Simulation summary

ZrSeTe (space group C2/m, monoclinic) was studied in rev-vdW-DF2 (remark: doubtful: it relaxed to a cell whose proportions differ from the given one's by over 8%), where its density of states within about 0.4 eV of the Fermi level equals 0.231 states/eV per atom. Within DFT-PBEsol, PdSn3 (space group Cmce) (+2% biaxial strain in the (100) plane) is found to have a density of states within about 0.4 eV of the Fermi level of 0.374 states/eV per atom and a mean in-plane stress, positive in tension of 2.990 GPa. BiCo2F9 (space group P321, trigonal) was studied in MS0, where its density of states within about 0.4 eV of the Fermi level equals 0.560 states/eV per atom, its spin polarisation near the Fermi level equals -80.07 % and its largest spin moment on one atom equals 3.205 μB. Y9Al3SO2 (space group P-3m1) was studied in TM, where its density of states within about 0.4 eV of the Fermi level equals 0.638 states/eV per atom. SrLaAg2Si2 (space group Pmma) was studied in DFT-r2SCAN, where its density of states within about 0.4 eV of the Fermi level equals 0.474 states/eV per atom. Within DFT (LDA), Y6Al3O2 (space group I4/mmm, tetragonal) (same cell size and shape as Y6In3O2) is found to have a density of states within about 0.4 eV of the Fermi level of 0.664 states/eV per atom. Within GAM, AuHg5 (space group P2_1/m, monoclinic) is found to have a density of states within about 0.4 eV of the Fermi level of 0.307 states/eV per atom. Within DFT-PBEsol, W2Sn3SSe9 (space group P3m1, trigonal) is found to have a density of states within about 0.4 eV of the Fermi level of 0.286 states/eV per atom. MnFe8Ni3 (space group Pmmm, orthorhombic) (at 10 GPa) was studied in DFT-HSE06, where its density of states within about 0.4 eV of the Fermi level equals 0.253 states/eV per atom, its spin polarisation near the Fermi level equals -7.29 % and its largest spin moment on one atom equals 3.841 μB. Sn6Ge7Pb3 (space group Pm, monoclinic) (at 1 GPa) was studied in DFT-r2SCAN, where its density of states within about 0.4 eV of the Fermi level equals 0.177 states/eV per atom. TaPt4S7Se3 (space group P3m1, trigonal) (+4.5% [1-100]/[0001] shear strain) was studied in r2SCAN+D3(BJ), where its density of states within about 0.4 eV of the Fermi level equals 0.193 states/eV per atom, its energy relative to the unstrained cell equals 2.111 meV/atom and its shear stress equals 0.693 GPa. Within DFT (LDA), Fe2InSi (space group P4/mmm, tetragonal) (without spin polarization) is found to have a density of states within about 0.4 eV of the Fermi level of 1.190 states/eV per atom. Within BEEF-vdW, Ru4SiGe (space group Pmc2_1, orthorhombic) is found to have a density of states within about 0.4 eV of the Fermi level of 0.904 states/eV per atom. Within optB86b-vdW, AlBNP (space group P3m1) is found to have a density of states within about 0.4 eV of the Fermi level of 0.150 states/eV per atom. Within DFT-r2SCAN, PdPt3Si8 (space group Pm-3m, cubic) (remark: doubtful) is found to have a density of states within about 0.4 eV of the Fermi level of 0.260 states/eV per atom. Within DFT-r2SCAN, FeCo2B (space group Pnma, orthorhombic) (+2.4% biaxial strain in (010), no Poisson relaxation) is found to have a density of states within about 0.4 eV of the Fermi level of 0.670 states/eV per atom, a spin polarisation near the Fermi level of -56.59 %, a largest spin moment on one atom of 2.943 μB, an energy relative to the unstrained cell of 15.95 meV/atom and a mean in-plane stress, positive in tension of 10.78 GPa. Cu2CdGeS2Te2 (space group Ama2, orthorhombic) was studied in WC, where its density of states within about 0.4 eV of the Fermi level equals 0.141 states/eV per atom. Within HSE12s, Co5Cu7 (space group Cmmm) is found to have a density of states within about 0.4 eV of the Fermi level of 0.261 states/eV per atom, a spin polarisation near the Fermi level of -15.78 % and a largest spin moment on one atom of 2.475 μB. Within AM05, CaGaSn (space group P6_3/mmc, hexagonal) is found to have a density of states within about 0.4 eV of the Fermi level of 0.176 states/eV per atom. Within DFT (LDA), ZrIrAs (space group P-43m) is found to have a density of states within about 0.4 eV of the Fermi level of 0.548 states/eV per atom. Within DFT-PBEsol, Hf2Zr2Pt3Au (space group P1, triclinic) is found to have a density of states within about 0.4 eV of the Fermi level of 0.822 states/eV per atom and an energy relative to the I4mm order of -8.340 meV/atom. FeIr2 (space group P2_1/m, monoclinic) was studied in BEEF-vdW, where its density of states within about 0.4 eV of the Fermi level equals 1.045 states/eV per atom and its largest spin moment on one atom equals 2.394 μB. Ti6Fe5Al (space group Immm, orthorhombic) (at 12 GPa) was studied in OFR2, where its density of states within about 0.4 eV of the Fermi level equals 0.757 states/eV per atom. Within BEEF-vdW, Sr3Fe2O4Cl2 (space group I4/mmm, tetragonal) is found to have a density of states within about 0.4 eV of the Fermi level of 0.400 states/eV per atom, a spin polarisation near the Fermi level of -73.59 % and a largest spin moment on one atom of 3.134 μB. In experiments on it, the ordered moment is 2.82 μB (for Fe). Ga2Sn4BiAs (space group Aem2, orthorhombic) ((001) in-plane biaxial strain of +2.4%) was studied in DFT-PBEsol, where its density of states within about 0.4 eV of the Fermi level equals 0.185 states/eV per atom, its energy relative to the unstrained cell equals 6.152 meV/atom and its mean in-plane stress, positive in tension equals 1.280 GPa. Within DFT-PBEsol, MoIrSi (space group Pnma, orthorhombic) (same cell size and shape as MoCoSi) is found to have a density of states within about 0.4 eV of the Fermi level of 0.606 states/eV per atom. Within DFT-PBEsol, Sr3NiAs2O9 (space group P-3m1, trigonal) is found to have a density of states within about 0.4 eV of the Fermi level of 0.290 states/eV per atom, a spin polarisation near the Fermi level of -61.55 % and a largest spin moment on one atom of 1.557 μB. Within HSE12, MnAg5Al (space group P4/mmm, tetragonal) is found to have a density of states within about 0.4 eV of the Fermi level of 0.257 states/eV per atom and a largest spin moment on one atom of 4.765 μB. Within DFT-PBEsol, CoPt4Ni3Si4 (space group Pm, monoclinic) ((001) in-plane biaxial strain of +1.5%) is found to have a density of states within about 0.4 eV of the Fermi level of 0.320 states/eV per atom, an energy relative to the unstrained cell of 4.925 meV/atom and a mean in-plane stress, positive in tension of 4.190 GPa. Within DFT-HSE06, CaLaY2Te4 (space group Imma, orthorhombic) (ordered Imma structure with 46% unlike-atom pairs) is found to have a density of states within about 0.4 eV of the Fermi level of 0.445 states/eV per atom. Within DFT (LDA), CoAu2CuBi2 (space group C2/m, monoclinic) is found to have a density of states within about 0.4 eV of the Fermi level of 0.710 states/eV per atom and a largest spin moment on one atom of 0.994 μB. Within DFT-HSE06, Pb3Nb2TiO9 (space group P-3m1, trigonal) is found to have a density of states within about 0.4 eV of the Fermi level of 0.262 states/eV per atom.